First-principles data

r²SCAN gives Tc3Co (P6_3/mmc, No. 194) a bulk modulus B of 296 GPa.
r2SCAN+DMFT at 600 K with a fixed double counting gives CaCu5-type YNi5 (double counting: fixed, kelvin: 600) a magnetic-ion PDOS normalized to the total DOS at the poorer DMFT gap edge (0 when the gap is absent or determined by a wide band) of 0.00 %.
diffusion Monte Carlo on cohesion (with LDA's fixed nodes) predicts that calcio-olivine (dicalcium silicate) has a DMC cohesive energy of 6.159 eV atom⁻¹.
r²SCAN predicts that Al9Si2O16(BO3) (Cm, No. 8) has a modulus of rigidity of 87 GPa and a Young's modulus of 224 GPa.
r2SCAN+U predicts that KMo2(P2O7)2 (P-1, No. 2) has a formation enthalpy of -2.42 eV atom⁻¹.
r2SCAN+rVV10 gives a Ba2GaSbS5(011) slab (Pnma, No. 62) an IP of 4.90 eV.
r²SCAN predicts that Gd2Ti2O7 (Fd-3m) has a volumetric mass density of 6.58 g/cc, an E_hull (compound itself excluded from the hull) of -7 meV/atom and an atomization energy per atom of 6.98 eV atom⁻¹. When Gd2Ti2O7 (Fd-3m) is measured, the density is 6660 kg/m³, or 6.66 g/cm³.
HSE predicts that RuSe2 (Pa-3) has a computed bandgap energy of 1.26 eV. In the lab, it shows a band gap of 0.9 eV.
r²SCAN predicts that a MgCdO2(10-14) slab (R-3m, No. 166) has an IP of 5.13 eV.
the RPA on formation and cohesion (on r2SCAN's orbitals) predicts that Li8Sb2Te (Immm) has an E_coh (RPA) of 2.59 eV atom⁻¹ and a RPA energy of formation ΔEf of -0.85 eV atom⁻¹.
HSE predicts that SnBi4Po7 (P-3m1) (remark: without spin-orbit coupling) has a computed bandgap energy of 0.08 eV.
r²SCAN predicts that α-lithium metaborate has a volumetric mass density of 2.24 g/cc, an E_hull (compound itself excluded from the hull) of 16 meV/atom and an atomization energy per atom of 5.91 eV atom⁻¹. Experimentally, it has a density of 2.18 g/cm³.
r²SCAN predicts that Zr8Bi (I4/mmm) has a magnetization M of 0.00 μB per atom.
LDA gives KMgBi (P4/nmm, No. 129) (compare: elements) a band gap calculated within the local density approximation of 0.54 eV. Measurements on it find a band gap of 0.02 eV (single crystal, 5.2 K, scanning tunnelling spectroscopy).
a learned potential, at 300 K with vibrations, on a structure that the potential relaxed and DFT didn't predicts that Li2RhGa (F-43m) has a mean atomic volume at room temperature from a machine-learned force field with lattice vibrations of 13.33 A^3/atom. In experiments on it, the volume is 13.72 Å³/atom (diffraction).
r²SCAN predicts that a RbZn4As3(001) slab (P4/mmm, No. 123) has an IP of 1.59 eV.
r²SCAN gives Co2FeGa (Fm-3m, No. 225) a magnetization M of 1.29 μB per atom. As measured, it has a saturation moment per atom of 1.292 μB.
r2SCAN+rVV10 gives an InSiTe3(10-13) slab (P-31m, No. 162) a surface energy γ of 0.24 J/m2.
r²SCAN gives an InTi4N3(0001) slab (P6_3/mmc, No. 194) a work function of 4.48 eV.
r²SCAN predicts that Ra6Sr7H26 (C2/m, No. 12) has a magnetization M of 0.00 μB per atom.
r2SCAN, harmonic predicts that elpasolite Cs2KInF6 (Fm-3m, No. 225) has a min ω_opt(Γ) (r2SCAN, < 0 if imaginary) of 31 cm-1, a highest Γ-point phonon frequency without LO-TO splitting (r2SCAN) of 502 cm-1, a lowest cell-doubling phonon frequency (r2SCAN, negative if imaginary) of 40 cm-1, a largest imaginary phonon frequency (r2SCAN, given as negative, 0 if none) of 0 cm-1, a phonon cutoff frequency from r2SCAN of 502 cm-1 and an average phonon frequency (r2SCAN) of 181 cm-1.
r²SCAN predicts that copper chromium disulfide (R3m, No. 160) has a formation enthalpy of -0.77 eV atom⁻¹.
r²SCAN gives Tl2SnS3 (Cmcm, No. 63) a bulk modulus B of 24 GPa.
PBEsol+DMFT at 600 K with a fixed double counting, paramagnetic gives Ti4PdCu (P4/mmm, No. 123) (double counting: fixed, bands: pbesol, kelvin: 600) a band gap of the paramagnetic state from DMFT of 0.0 eV, a DMFT mass renormalization of 1.10, a DMFT Sommerfeld coefficient Cel/T per formula unit of 6.7 mJ/(mol K²), a DMFT long-time local moment along one axis in the paramagnetic state, maximum over sites of 0.10 μ_B and a highest DMFT-calculated instantaneous local moment along the quantization axis of 1.67 μ_B.
r²SCAN predicts that YCuPb (P6_3mc, No. 186) has a weight gain in the first step of sulfur uptake of 10.7 %.
r²SCAN predicts that fergusonite yttrium niobate (C2/c, No. 15) has a volumetric mass density of 5.53 g/cc, an E_hull (compound itself excluded from the hull) of -113 meV/atom and an atomization energy per atom of 7.12 eV atom⁻¹. When YNbO4 (C2/c) is measured, the density is 5.52 g/cm³.
r2SCAN+rVV10 gives the (11-1) surface of Bi3O5 (C2/m) (remark: perhaps lowered by a distortion) a surface energy γ of 0.52 J/m2.
r²SCAN gives TiMn (Pm-3m, No. 221) a volumetric mass density of 6.14 g/cc, an E_hull (compound itself excluded from the hull) of -21 meV/atom, an atomization energy per atom of 4.08 eV atom⁻¹ and a density of states at the Fermi level of 0.87 per eV per atom.
r2SCAN+U gives TiV3O9 (C2/m, No. 12) a formation enthalpy of -2.53 eV atom⁻¹.
AFQMC on the volume (with the RPA's size correction) gives RbNaZn3O4 (Cm, No. 8) an AFQMC bulk modulus of 97.1 GPa, a V_AFQMC of 13.77 A^3/atom and a volume correction ΔV/V from AFQMC of 0.6 %.
r²SCAN predicts that Mn6FeCo5 (Immm) has a modulus of rigidity of 105 GPa and a Young's modulus of 261 GPa.
r2SCAN+rVV10 predicts that Ba2Sc2O5 (Ima2, No. 46) has a bulk modulus B of 111 GPa.